Simulation summary

MS-B86bl predicts that Cl substituting for Se in UOSe (P4/nmm) (25% Cl) (remark: doubtful) has a density of states within about 0.4 eV of the Fermi energy of 1.150 states/eV per atom and a DOS spin polarization near E<sub>F</sub> of 97.62 %. MACE-MPA-0 (machine-learned potential) gives Sc<sub>4</sub>ZrNi<sub>5</sub> (#123) a single-crystal elastic constant C44 of 38.92 GPa, a VRH Poisson's ratio of 0.326, a longitudinal sound velocity v<sub>l</sub> (polycrystalline) of 5.342 km s⁻¹, a polycrystalline shear wave velocity of 2.716 km s⁻¹ and a Θ<sub>D</sub> (elastic) of 357.9 K. DFT-r2SCAN gives tungsten diboride (WB<sub>2</sub>) (#166) an a-axis lattice constant of 2.928 angstrom and a c-axis length of 11.56 angstrom. DFT-PBEsol gives a substitutional Mn impurity at the Cu site in RhCuSe<sub>4</sub> (#10) (1 in 4) a substitution energy of -0.51 eV. MACE-MPA-0 (machine-learned potential) predicts that V3FeN (Cmcm) has a ΔE<sub>f</sub> of -0.57 eV/atom. DFT-r2SCAN gives Ni substituting for P (site 3 of 4) in β-ZnP2 (P21/c) (1 in 16) an a-axis lattice constant of 8.842 angstrom, a unit-cell parameter b of 7.229 angstrom, a c-axis length of 7.560 angstrom, a ⟨d<sub>NN</sub>⟩ (dopant site, 4-fold coordination) of 2.292 angstrom and a change in cell volume per atom of -0.258 %. DFT-PBEsol gives a neutral Mg-on-Pd antisite (next to 2 Mg, 8 Pd and 2 W) in MgWPd6 (P4/mmm) (32-atom cell) a density of states within about 0.4 eV of the Fermi energy of 0.544 states/eV per atom. HISS+SOC gives tetragonal Tl2HgSnTe4(100) surface (I-42m, No. 121) (12.6 Å thick layer) a calculated bandgap of 1.13 eV. r²SCAN+rVV10 predicts that SrTl2S2 (R-3m) has a calculated bandgap of 1.78 eV. DFT-PBEsol gives a neutral Ge vacancy in GeSe2 (I-42d) (30-atom cell) a calculated largest energy gap near the Fermi level of 1.420 eV and a calculated energy gap between occupied and unoccupied states of 1.420 eV. In experiments on undoped GeSe2 (amorphous), the optical gap is 2.25 eV. DFT-HSE06 predicts that a substitutional Ge impurity at the Te site in chalcopyrite silver gallium telluride (1 in 16) (remark: doubtful: the k-points may have missed a band edge, or a crossing of bands) has a calculated largest energy gap near the Fermi level of 0.724 eV and a calculated energy gap between occupied and unoccupied states of 0.724 eV. In the lab, undoped AgGaTe2 (chalcopyrite, I-42d) shows a band gap of 1.32 eV (300 K). DFT-HSE06 gives the Fe<sub>10</sub>Si(100) surface (#12) (5.0 Å film) a calculated bandgap of 0.00 eV. DFT-PBEsol gives the Heusler Ni<sub>2</sub>MnSn(110) surface (8.4 Å film) a work function of 4.50 eV. DFT-r2SCAN gives the Nb<sub>2</sub>AuC(11-20) surface (#160) (7.8 Å film) a work function of 3.73 eV. DFT-r2SCAN gives dihafnium sulfide (Hf<sub>2</sub>S) (#194) an a-axis lattice constant of 3.381 angstrom, a c-axis length of 11.74 angstrom, a theoretical density of 11.11 g/cc, an average nearest-neighbour interatomic distance of 2.626 angstrom and a shortest interatomic distance of 2.626 angstrom. As measured, it has a = 3.37, c = 11.79 Å (X-ray diffraction) and a density of 11 g/cm³ (x-ray). DFT-r2SCAN gives MgRh3In2 (P-3m1) a ΔE<sub>f</sub> of -0.60 eV/atom. DFT-r2SCAN gives the (11-20) surface of Y2CuAs2 (P63/mmc) (6.1 Å film) a work function of 3.44 eV. DFT-HSE06 gives RaCd<sub>2</sub>Sb<sub>2</sub> (#164) an a-axis lattice constant of 4.845 angstrom, a c-axis length of 8.356 angstrom, a theoretical density of 6.786 g/cc, an average nearest-neighbour interatomic distance of 3.055 angstrom and a shortest interatomic distance of 2.920 angstrom. DFT (LDA) predicts that Cr<sub>3</sub>Si<sub>4</sub> (#139) has a density of states within about 0.4 eV of the Fermi energy of 0.394 states/eV per atom. DFT-HSE06 predicts that a substitutional Ge impurity at the Sb site in InAu<sub>2</sub>Sb (#123) (1 in 8) has a density of states within about 0.4 eV of the Fermi energy of 0.368 states/eV per atom. MACE-MPA-0+D3(BJ) (machine-learned potential) predicts that CuIn<sub>2</sub>AsS<sub>2</sub> (#119) has a ΔE<sub>f</sub> of -0.40 eV/atom. DFT-HSE06 gives Al substituting for Pd in PdIn (Pm-3m) (1 in 16) a density of states within about 0.4 eV of the Fermi energy of 0.265 states/eV per atom. r²SCAN+SOC gives a neutral vacancy on the Ca sublattice in Ca<sub>4</sub>Au<sub>3</sub>Sb (#139) (32-atom cell, from the pure elements) (remark: doubtful: it includes the strain energy of another functional's geometry) a defect formation enthalpy ΔH<sub>f</sub> of 2.10 eV. SevenNet-l3i5 (machine-learned potential) predicts that the Fe<sub>2</sub>HfSi<sub>2</sub>(010) surface (#57) (6.9 Å film) has a surface energy γ of 2.34 J/m^2.